First-principles data

AuNi2Zn (Pmmn), (100) surface plane, film 8.5 angstroms in thickness / DFT (PBEsol) (remark: doubtful: the cells may differ in a second way, such as a distortion that only some of them made, so their differences needn't come from the stated change) / DOS near EF (about ±0.2 eV): 1.062 states/eV per atom
Al4AsIn2N5 (P3m1), neutral indium-site vacancy (V_{In}) (site 1 of 2), supercell size: 48 atoms / r2SCAN meta-GGA (remark: doubtful: the moment doesn't fit the electron count, so bands are partly filled on this k-mesh) / total magnetization of the cell: 1.25 Bohr magnetons / maximum atom-resolved spin moment: 0.357 Bohr magnetons
BaMoSbO6 (P312) / r2SCAN meta-GGA / atomic volume: 15.6 A^3/atom
MoNbPt2Si6W (Cm) / r2SCAN meta-GGA / atomic volume: 14.5 A^3/atom
ZrPtS3Te (P3m1) / rev-vdW-DF2 (remark: doubtful: it relaxed to a cell whose proportions differ from the given one's by over 8%) / atomic volume: 22.6 A^3/atom
Al2GeTe (I-42d), (110) surface plane, film 10.5 angstroms in thickness / DFT (PBEsol) / ionization potential (IP): 4.81 eV
Ta2AlC MAX phase (P63/mmc) / DFT (PBEsol) / lattice parameter a: 3.067 angstrom / cell length c: 13.86 angstrom; vs experimental value: a = 3.07, c = 13.8 Å (MAX phase)
Hf3Ir3GaGe2 (P-62m) / r2SCAN+D3(BJ)-ATM / calculated energy band gap: 0.00 eV
Ga5Ni4Ru (P4/mmm), (110) surface plane, film 6.2 angstroms in thickness / r2SCAN meta-GGA / surface energy per unit area: 1.31 J/m2
KO3Ta (C2/c) / r2SCAN meta-GGA / E_f: -2.79 eV/atom; vs experimental value: KO3Ta (perovskite, Pm-3m): formation enthalpy -1408 kJ/mol (powder, calorimetry)
CaHfPd6 (P4/mmm), sodium substitutional on calcium (Na_{Ca}), 1 of 4 replaced / SG4 (remark: doubtful: it includes the strain energy of another functional's geometry) / substitutional energy: 2.14 eV
AlNbTiW (P4mm), (110) surface plane, film 6.9 angstroms in thickness / r2SCAN+D3(BJ)-ATM / surface energy per unit area: 2.66 J/m2
As2LaRhRu (I-4m2) / r2SCAN meta-GGA / lattice parameter a: 4.077 angstrom / cell length c: 11.62 angstrom
MoGe5N8 (Pm), middle pair / PBEsol+SOC / calculated widest gap in the density of states around EF: 0.719 eV / calculated occupied-unoccupied gap: 0.000 eV
ordered Mo0.875W0.125N (C2/m) / DFT (PBEsol) / DOS near EF (about ±0.4 eV): 0.391 states/eV per atom / maximum zone-centre phonon frequency ω_max of the modelled cell: 615.6 cm^-1 / mixing enthalpy with respect to P63/mmc MoN and P63/mmc WN: 5.793 meV atom⁻¹
La2Sc (R32), (10-10) surface, 3.6 Å film / HSE12s+SOC (remark: doubtful: it includes the strain energy of another functional's geometry) / surface energy per unit area: 0.91 J/m2